DFT results

compound; space group; system; method; remark; result; measured
RuAs4; C2221; -; r2SCAN+D3(BJ); -; calculated VBM–CBM gap 0.5 eV; -
Ti3ZrBi2P2; P-3m1; P3m1 order with 4% unlike pairs; hybrid DFT (HSE06); doubtful: a label or description may not fit the structure that was computed; DOS within ~0.4 eV of EF 0.356 states/eV per atom; -
molybdenum diphosphide; C2/m, monoclinic; -1.2% uniaxial deformation along [001]; DFT (r2SCAN); -; volume 15 Å^3/atom; -
Nb5Mn; P4/mmm; -; DFT (r2SCAN); -; volume 17 Å^3/atom; -
gamma-nitrogen (N); -; -; HSE06+D3; -; calculated VBM–CBM gap 9.1 eV; N2 (Pa-3): optical gap = 8.5 eV (film, 6 K, VUV absorption)
Al6Ti; C2/m, monoclinic; -; DFT (r2SCAN); -; volume 16 Å^3/atom; -
hafnium molybdate; P-3m1, trigonal; -; HSE06+D3; -; calculated VBM–CBM gap 4.9 eV; -
Zn3Au2Ni3; P-4m2, tetragonal; -0.75% uniaxial deformation along [001]; revTPSS; -; volume 13 Å^3/atom; -